When AlGaN2 (space group P3m1, No. 156) (uniaxial strain ∥ [11-20]: -2.25%) is calculated with LDA (remark: without LO-TO splitting), the ω_max(Γ) is 723 cm⁻¹.

When CdLi3 (space group Fm-3m, No. 225) is calculated with MACE-MPA-0 (machine-learned potential), the compression modulus is 19 GPa.

When B4Co2FeNi (space group Pm, No. 6) (at 8 GPa) is calculated with PBE (remark: doubtful), the N(E) within ~0.2 eV of EF is 0.278 states/eV per atom.

When PbSiSn (space group C2/m, No. 12) is calculated with PBEsol, the formation enthalpy is 0.24 eV per atom.

We ran r2SCAN on Al2C4TaTi5 (space group P3m1, No. 156) (under biaxial strain of +1.2% in the (0001) plane) and found that its a is 3.119 angstrom, its length of lattice vector c is 18.51 angstrom, its crystal density is 5.562 g/cc, its ⟨dNN⟩ is 2.251 angstrom, its minimum first-shell coordination distance d_min of Al is 2.877 angstrom and its first-shell Al bond distance (max.) is 3.119 angstrom.

When B2 CoFe is calculated with PBEsol, the N(E) within ~0.2 eV of EF is 0.760 states/eV per atom, the Fermi velocity averaged over the Fermi surface is 3.704 10⁵ m/s, the spin polarization near EF is -59.31 %, the Hill-averaged shear modulus GH is 98.68 GPa, the modulus of elasticity (Hill average) is 256.8 GPa and the second-order elastic constant C11 is 290.4 GPa.

When CuAlSiSe4 (space group I-4) (+3% biaxial strain in the (001) plane, other dimensions held) is calculated with PET-OMat-S (machine-learned potential), the elastic strain energy is 10.80 meV per atom and the average in-plane normal stress (+ tensile, − compressive) is 2.296 GPa.

We ran GFN1-xTB (tight binding) on wurtzite boron monophosphide (at 10 GPa) (remark: without LO-TO splitting) and found that its ω_max(Γ) is 837 cm⁻¹. In experiments on BP (zinc blende, F-43m) at ambient pressure, the highest zone-centre phonon is 794 cm⁻¹ (300 K, Raman scattering).

We ran PBE on Mo2O12ReW (space group I4mm, No. 107) (uniaxial strain ∥ [001]: +2.4%) (remark: doubtful) and found that its N(E) within ~0.4 eV of EF is 0.141 states/eV per atom.

We ran PBEsol on CoGeMnSi (space group P21, No. 4) (+2% equibiaxial strain in (001), other strain components zero) (remark: doubtful) and found that its magnetization M is 0.46 μB per atom.

We ran PBE on a sheet of In2Ga2Se3Te (+0.75% biaxial strain in its plane) (remark: doubtful) and found that its CBM depth below vacuum is 4.14 eV.

We ran PBE on Cr2Si (space group P-3m1, No. 164) (under biaxial strain of -1.6% in the (11-20) plane) (remark: doubtful) and found that its (11-20) out-of-plane strain is 1.323 %.